At the r2SCAN+rVV10 level, ZnBeTe<sub>2</sub> (P-4m2) shows a volume of 25.3 Å³/atom. According to DFT-r2SCAN, Ti<sub>3</sub>AlN (Pm-3m) has a volume of 13.9 Å³/atom. At the DFT-r2SCAN level, NiAs-type platinum monobismuthide shows a volume of 23.0 Å³/atom. In experiments on it, the volume is 22.13 Å³/atom (diffraction). At the r2SCAN+rVV10 level, ordered In<sub>0.75</sub>Al<sub>0.25</sub>P (P-43m) shows a volume of 24.1 Å³/atom. According to r2SCANh, marshite (cuprous iodide) has a volume of 27.5 Å³/atom. In experiments on it, the volume is 29.08 Å³/atom (diffraction). According to DFT-r2SCAN, orthorhombic copper germanium selenide has a volume of 21.6 Å³/atom. In the lab, Cu2GeSe3 (Cc) shows a volume of 21.48 Å³/atom (293 K, diffraction). According to r2SCAN+rVV10, WZ indium(III) phosphide has a volume of 25.5 Å³/atom. Measurements on InP (F-43m) find a volume of 25.03 Å³/atom (diffraction). According to r2SCAN+U, KV<sub>3</sub>O<sub>7</sub> (Pmmn) has a volume of 14.9 Å³/atom.